Formula, Symmetry, System, Theory, Result, observed
LuNi5, P6/mmm, (10-10) surface, r2SCAN, surface energy per unit area 2.16 J m⁻², -
CrVO4-type indium orthovanadate, -, -, HSE06, static dielectric constant 9.0, -
moncheite (platinum ditelluride), -, -, "Eliashberg theory (on r2SCAN's linear response, with PBEsol's spin-orbit correction)", "γ (r2SCAN, with SOC correction if any) 3.67 mJ/(mol K²); superconducting transition temperature from anisotropic Eliashberg theory in r2SCAN, including any correction for spin-orbit coupling 0.0 K; r2SCAN electron-phonon coupling constant λ including any spin-orbit correction 0.35; r2SCAN-based isotropic Migdal–Eliashberg critical temperature corrected for spin-orbit interaction where applicable 0.0 K; λep⟨(ħω)²⟩ 65.2 meV²; logarithmic average phonon frequency ω_log in r2SCAN, including any spin-orbit correction 11.0 meV", -
hexagonal C1 Sc2 Tl1, "P6₃/mmc, hexagonal", -, r2SCAN+rVV10, G-modulus 61 GPa; Young's modulus E 150 GPa, -
hexagonal Ga1 Ge1 Sr1, "P6₃/mmc, hexagonal", -, linear response in r2SCAN, EPC constant λ calculated with r2SCAN 0.74, "Ga1 Ge1 Sr1 (alloy, P6/mmm): electron–phonon coupling constant 0.53 (by McMillan's formula, McMillan formula from Tc and Debye temperature)"
cubic Ca3 Te4 Zn1, "P4̄3m, cubic", (100)-oriented surface, r2SCAN+rVV10, IP 5.31 eV, -
trigonal Al1 Co2, "P3̄m1, trigonal", (101̄0)-oriented surface, r2SCAN, E_vac − EF 4.40 eV, -
trigonal bismuth monotelluride, "P3̄m1, trigonal", (0001)-oriented surface, r2SCAN+rVV10, surface energy per unit area 0.16 J m⁻², -
orthorhombic Ba1 In2 Sb4, "Pnma, orthorhombic", -, "strained cells' levels (r2SCAN, without spin-orbit coupling)", deformation potential Ξ of the conduction band 2.3 eV, -
triclinic As2 Cs1 Te4, "P1̄, triclinic", -, HSE06, calculated minimum direct band gap 1.47 eV; calculated band gap with SOC 1.30 eV, -
ZnBe2Te3, Cc, -, r2SCAN, largest principal value of the r2SCAN BTE lattice thermal conductivity tensor at 300 K 18.68 W m⁻¹ K⁻¹; r2SCAN gain in phonon thermal conductivity at 300 K with all elements monoisotopic 7.93 %, -
tetragonal Ru4 Sc3 Ta1, "I4/mmm, tetragonal", -, "the bands' velocities (r2SCAN, with PBEsol's spin-orbit correction)", r2SCAN plasma frequency 5.67 eV, -
cubic Au1 Ir1 Ta6, "Pm3̄, cubic", -, r2SCAN, net magnetization 0.00 Bohr magnetons per atom, -
Y5AsS4, I4/m, -, r2SCAN, net magnetization 0.00 Bohr magnetons per atom, -
monoclinic K3 Mn1 O3, "P2₁/c, monoclinic", -, "r2SCAN, with HSE06's ε∞", static dielectric constant 7.5, -
tetragonal As1 Cd1 La1 O1, "P4/nmm, tetragonal", "temperature: 300, bands: hse06, carriers: holes, doping: 19", phonons at Γ and the response to a field (r2SCAN), DC dielectric constant specified in the AMSET settings 27.1; effective POP energy 32 meV, -